Simulation summary

According to DFT (r2SCAN), Co2MnTiAs2 in No. 31 has a volume of 13.4 Å³ per atom. According to r2SCAN+U+rVV10, Fe3CaO5 in No. 63 has a density of 5.00 g/cm³ and an energy above competing phases of -14 meV/atom. At the hybrid DFT (HSE06) level, FeK2IO6 in No. 166 shows a formation energy of -1.11 eV per atom. According to DFT (r2SCAN), Sb6O13 in Cm has a density of 5.64 g/cm³, an energy above competing phases of 47 meV/atom and a cohesive energy of 4.17 eV/atom. In experiments on Ag2CO3 (P21/m), the volume is 12.57 Å³/atom (diffraction). According to optB86b-vdW, Ag2CO3 in No. 15 has a volume of 12.8 Å³ per atom. At the DFT (r2SCAN) level, PtSrSbF in No. 129 shows a formation energy of -2.01 eV per atom. At the hybrid DFT (HSE06) level, AuAgF4 in No. 140 shows a calculated least direct gap of 2.58 eV. At the DFT (r2SCAN) level, CsMgN9 in No. 166 shows a net magnetic moment of 0.00 μB per atom. In the lab, SeOBr2 (monoclinic, P21) shows a density of 3.5 g/cm³. According to r2SCAN+D4, SeOBr2 in P-1 has a density of 3.73 g/cm³ and an energy above competing phases of 32 meV/atom. According to DFT (r2SCAN), PaHO2 in No. 194 has a calculated least direct gap of 2.13 eV. When MoS2 (R3m) is measured, the volume is 17.68 Å³/atom (diffraction). At the r2SCAN+D4 level, 3R-MoS2 in No. 160 shows a volume of 18.1 Å³ per atom. According to DFT (r2SCAN), GdAu in Cmcm has a formation energy of -0.88 eV per atom. At the DFT (r2SCAN) level, MgCo2AlSe4 in I-4 shows a formation energy of -0.73 eV per atom. At the hybrid DFT (HSE06) level, GaKCs2As2 in No. 72 shows a calculated least direct gap of 1.47 eV. According to r2SCAN+rVV10, CsFeWO5 in P31 has a volume of 19.3 Å³ per atom. According to DFT (r2SCAN), MgCo2P2 in I4/mmm has a bulk modulus of 156 GPa. At the r2SCAN+rVV10 level, GaCd2CuTe4 in No. 121 shows a volume of 30.6 Å³ per atom. At the r2SCAN+U level, V2AlO4 in No. 141 shows a density of 4.53 g/cm³, an energy above competing phases of -49 meV/atom and a states at Fermi level of 0.12 per eV per atom. When Fe3O4 (Fd-3m) is measured, the volume is 10.57 Å³/atom (diffraction). At the r2SCAN+U level, Fe3O4 in C2/m shows a volume of 10.8 Å³ per atom. According to r2SCAN+rVV10, PbCu2O2 in C2/c has a net magnetic moment of 0.00 μB per atom. According to DFT (r2SCAN), CuAgK2O4 in No. 71 has a density of 3.60 g/cm³, an energy above competing phases of 33 meV/atom and a cohesive energy of 3.42 eV/atom. According to the Bethe-Salpeter equation (on r2SCAN's bands), AuLi3O3 in No. 12 has a binding energy of the lowest singlet exciton by the Bethe-Salpeter equation of 1.814 eV, a height of the first bright exciton above the lowest singlet of 1124 meV, a total oscillator strength of the first bright exciton of 0.16 per nm³, a best-polarised oscillator strength of the first bright exciton of 0.5 per nm³ and a height of the lowest singlet exciton above the lowest triplet of 417.7 meV. At the the learned potential PET-MAD, at its own relaxed structure and not DFT's level, La3Pt4In4 in Pbam shows a volume in a learned potential, at its own relaxed structure of 24.49 Å³ per atom, a formation energy in a learned potential, at its own relaxed structures of -0.957 eV per atom and an energy above rivals in a learned potential, at its own relaxed structures of 71 meV per atom. At the r2SCAN+U level, NiCs3SiO5 in No. 1 shows a volume of 21.8 Å³ per atom.